In4Ga3P3As4 [R3m], -1.5% uniaxial strain along [0001] by r²SCAN (remark: without LO-TO splitting) -> maximum zone-center phonon frequency (no LO-TO splitting) 369 cm-1
PdGeS4 [P2/m, no. 10], at 4 GPa by r2SCAN+rVV10 (remark: without LO-TO splitting) -> maximum zone-center phonon frequency (no LO-TO splitting) 369 cm-1
Ba3SrNb2O9 [P-3m1, no. 164], under uniaxial strain of +1% in the [11-20] direction by r²SCAN -> min. optical phonon freq. at Γ (imag. as negative) -91.28 cm-1, ε∞ (isotropic average) 4.232, n_avg (long-wavelength limit, mean over directions) 2.057
DyRu2P2 [I4/mmm, no. 139] by r²SCAN -> average DOS within approximately ±0.2 eV of the Fermi level 0.547 states/eV per atom, spin polarisation near the Fermi level -38.85 %, largest local spin magnetic moment μ_spin 4.716 μB
YMoN3 [Cmcm, no. 63] by r²SCAN -> enthalpy of formation -1.1 eV/atom
Au2AgAl [P4/mmm] by PET-MAD-S 1.6 (machine-learned potential) (remark: without LO-TO splitting) -> maximum zone-center phonon frequency (no LO-TO splitting) 256 cm-1
BaMoF6 [R-3m, no. 166] by GGA-PBEsol -> net magnetization 0.2 Bohr magnetons per atom
Mg2AgInTe4 [I-42m, no. 121] by GGA-PBEsol -> enthalpy of formation -0.5 eV/atom
AlB2-type TiB2 [P6/mmm] by r2SCAN-L -> volume per atom 9 Å³/atom [experiment: volume 8.55 Å³/atom (diffraction)]
beryllia (BeO) [P4_2/mnm, no. 136], under uniaxial strain of +1% in the [001] direction by r²SCAN -> lattice parameter a 4.601 angstrom, c lattice constant 2.712 angstrom, ρ 2.893 g/cm^3, mean nearest-neighbor separation 1.621 angstrom, distance from beryllium to the closest atom in its first coordination shell 1.621 angstrom, first-shell Be bond distance (max.) 1.674 angstrom [experiment: unstrained BeO (beta, tetragonal, P42/mnm): density 2.69 g/cm³; unstrained BeO (β, P42/mnm): a = 4.75, c = 2.74 Å]
NaAgFeBr4 [P2/m, no. 10] by GGA-PBEsol -> enthalpy of formation -0.8 eV/atom
SrCaPt3Zn [R3m, no. 160], at 10 GPa by revTPSS -> volume per atom 17 Å³/atom
PbCd2SeTe2 [Cm, no. 8], under uniaxial strain of -0.75% in the [010] direction by GGA-PBEsol -> volume per atom 35 Å³/atom
Ba4Zr3PbO12 [Im-3m, no. 229], uniaxially strained by +1.6% along [111], zero transverse strain by HSE -> mean nearest-neighbor separation 2.272 angstrom, distance from barium to the closest atom in its first coordination shell 2.974 angstrom, first-shell Ba bond distance (max.) 3.012 angstrom
Zr3Sc3Ru2Pd4 [I4/mmm, no. 139], (110) plane strained biaxially by +0.8% by TM -> average DOS within approximately ±0.4 eV of the Fermi level 0.692 states/eV per atom
discandium carbide (Sc2C) [Fd-3m, no. 227] by PET-OMAD-S (machine-learned potential) -> Hill-averaged shear modulus GH 41.05 GPa, Young's modulus (Voigt–Reuss–Hill average) 104.2 GPa, elastic stiffness constant C11 111.8 GPa, elastic stiffness constant C12 56.86 GPa, elastic stiffness constant C44 53.75 GPa, Hill-averaged Poisson ratio 0.269